Computed values

compound & symmetry & system & functional & remark & result & experiment \\
\hline
RuPtNiAl & F-43m & - & RPA@r2SCAN & doubtful: it includes the strain energy of another functional's geometry & formation enthalpy -0.19 eV per atom & - \\
Mg2MnTeO6 & P1 & spins 120° spiral & DFT-HSE06 & - & net spin moment 0.00 μ_B/atom & - \\
CrMoC2 & P-6m2 & - & DFT-r2SCAN & - & ΘD (elastic) 880.0 K & - \\
orthorhombic Ag2GeS3 & Cmc2_1, No. 36 & - & SOGGA & - & volume per atom 21.2 A^3/atom & volume = 22.06 Å³/atom (diffraction) \\
CaMgNi4 & F-43m & - & DFT (LDA) & - & DOS within ~0.2 eV of EF 1.073 states/eV per atom & - \\
cubic ordered Ta0.5Nb0.5W0.5Mo0.5 & F-43m, No. 216 & +0.75% uniaxial deformation along [001] & HISS & - & DOS within ~0.2 eV of EF 0.644 states/eV per atom; average Fermi velocity 7.340 10⁵ m/s; elastic strain energy 0.150 meV/atom; longitudinal stress in uniaxial tension (+) or compression (−) 1.010 GPa & - \\
ZrGa2-type TiAl2 & - & (100) plane strained biaxially by +2.25% & DFT-r2SCAN & - & DOS within ~0.2 eV of EF 0.398 states/eV per atom; elastic strain energy 11.19 meV/atom; direction-averaged in-plane stress σip (positive for tension) 4.867 GPa & - \\
trigonal dimanganese nitride (Mn2N) & P-31m, No. 162 & up-up-down spin configuration & WC & doubtful & E − E(FM start) -28.83 meV per Mn atom & - \\